Crystal; Symmetry; Case; measured; Functional; Remark; Result
VCoNi₂Si₈; #166; under 6 GPa; -; r2SCAN; -; computed band gap 0.00 eV
Ag₄Si₃; #107; -; -; r2SCAN; -; energy of formation 0.39 eV/atom
Ba2Rh2Zn; R-3m; +1.6% biaxial strain in the (10-10) plane, other dimensions held; -; PBEsol; doubtful; "mean distance to the nearest neighbour 2.695 Å; longest distance from Rh to its first shell of neighbours 2.862 Å"
MgCd2Zn4Te7; R3m; +0.75% biaxial strain in the (0001) plane; -; r2SCAN; -; "lattice constant a 4.471 Å; lattice constant c 76.32 Å; density 5.293 g/cm³; mean distance to the nearest neighbour 2.690 Å; shortest distance from Te to its first shell of neighbours 2.644 Å; longest distance from Te to its first shell of neighbours 2.828 Å"
Cr3Si-type Nb₃Al; -; ε = -1.5% along [001], all other strain components zero; unstrained Nb3Al (Pm-3n): band gap = 0 eV (a metal, no gap); HSE06; -; computed band gap 0.00 eV
Nb₃Ga₄; #71; -; -; PBEsol; -; energy of formation -0.24 eV/atom
C₄H₁₆Cl₄FeN₂; #14; under 0.5 GPa; C4H16Cl4FeN2 (P21/c) at ambient pressure: volume = 11.92 Å³/atom (173 K, diffraction); SevenNet-l3i5+D3(BJ) (machine-learned potential); -; volume 10.4 Å³/atom
Nb5Pb; Cmmm; -1% biaxial strain in the (010) plane; -; HSE06; -; "density of states within about 0.2 eV of the Fermi level 0.626 states/eV per atom; energy relative to the unstrained cell 3.357 meV/atom; mean in-plane stress, positive in tension -2.819 GPa"
SrPtF₆; #225; +4.5% (001) biaxial strain, out-of-plane dimension fixed; -; HSE06; -; "mean distance to the nearest neighbour 2.004 Å; shortest distance from Sr to its first shell of neighbours 2.399 Å; longest distance from Sr to its first shell of neighbours 2.580 Å"
Al₃MoRu₂; #123; -; -; r2SCAN; -; computed band gap 0.00 eV
ordered SbSe₁.₅S₀.₅; #8; -; -; HSE06+D3; -; computed band gap 1.47 eV
Cd2Ga3AlIn2; C2/m; -; -; HSE06; -; density of states within about 0.2 eV of the Fermi level 0.324 states/eV per atom
PdNi₂Cd; #123; -; -; PBEsol; -; volume 13.5 Å³/atom
Fe₆CoGe; #123; -; -; r2SCAN; -; "density of states within about 0.2 eV of the Fermi level 0.604 states/eV per atom; spin polarisation near the Fermi level -42.28 %; largest spin moment on one atom 2.608 μB"
Sr₂Pb₄I₁₁Br; #6; -; -; rVV10; -; "shear modulus (Hill average) 7.02 GPa; Young's modulus (Hill average) 18.38 GPa; Poisson's ratio (Hill average) 0.308"
PtCoO₂; #166; uniaxial [0001] strain of -1.5%; -; r2SCAN; -; volume 10.2 Å³/atom
SrPtH₄; #71; -; -; PET-OMat-S (machine-learned potential); -; volume 12.5 Å³/atom
Nb₄S₆TeSe; #6; -; -; rev-vdW-DF2; -; energy of formation -1.07 eV/atom
Pb₂Ti₄O₉F₂; #12; (010) plane strained biaxially by +1%; Pb2Ti4O9F2 (C2/m): a = 14.63, b = 3.83 Å (powder, synchrotron X-ray Rietveld refinement, on the paper's own axes); r2SCAN; -; "lattice constant a 14.92 Å; lattice constant b 3.798 Å; lattice constant c 10.37 Å; density 6.089 g/cm³; mean distance to the nearest neighbour 1.996 Å; shortest distance from O to its first shell of neighbours 1.776 Å"
BaAl2Si2O8; P-3; -; -; revPBE0; -; computed smallest direct gap 7.812 eV
Al₂Ru; #123; -; -; SevenNet-0 (machine-learned potential); -; energy of formation -0.57 eV/atom
ferberite (FeWO₄); #13; (001) plane strained biaxially by +0.75%; unstrained FeWO4 (P2/c): volume = 11.26 Å³/atom (diffraction); MACE-MPA-0 (machine-learned potential); -; volume 12.2 Å³/atom
In₃Al₃P₂As₄; #156; (0001) plane strained biaxially by -0.75%; -; vdW-DF3-opt1; -; computed band gap 0.44 eV
Si₅CSn₄; #160; under 6 GPa; -; HSE06; -; computed band gap 0.00 eV